DFT results

At the r2SCAN+rVV10 level, B₂SeS₂ (P1) shows a calculated VBM–CBM gap of 2.20 eV.
According to HSE06 hybrid DFT, K₂CuNbS₄ (Fddd) has a calculated VBM–CBM gap of 2.99 eV.
At the HSE06 hybrid DFT level, Ga₃Te₃I₂Br (P31m) shows a calculated VBM–CBM gap of 2.08 eV.
At the r2SCAN meta-GGA level, perovskite EuPdH₃ shows a calculated VBM–CBM gap of 0.00 eV.
According to HSE06 hybrid DFT, PbSc₂O₄ (Pmmn) has a calculated VBM–CBM gap of 2.42 eV.
Experimentally, SrO (Fm-3m) has a band gap of 6.0 eV. At the HSE06 hybrid DFT level, SrO (P63/mmc) shows a calculated VBM–CBM gap of 4.53 eV.
As measured, Sr2MgSi2O7 (P-421m) has an optical gap of 7.0 eV (roughly, between 10 K and room temperature, from the excitation spectra of Eu²⁺). According to HSE06 hybrid DFT, Sr-åkermanite (strontium magnesium disilicate) (P-42₁m) has a calculated VBM–CBM gap of 6.31 eV.
According to HSE06 hybrid DFT, SrIn₂As₂ (P6₃/mmc) has a calculated VBM–CBM gap of 0.28 eV.
At the r2SCAN+U level, Pr2NiO3F2 (Cccm) (remark: 4f levels left out) shows a calculated VBM–CBM gap of 3.12 eV.
According to r2SCAN meta-GGA, LiRh₂Al (Fm-3m) has a calculated VBM–CBM gap of 0.00 eV.
According to HSE06 hybrid DFT, Au₂SiS₄ (P2/m) has a calculated VBM–CBM gap of 1.35 eV.
According to GW (G0W0 from r2SCAN), Lu₂MgSe₄ (Fd-3m) has a calculated VBM–CBM gap of 3.06 eV.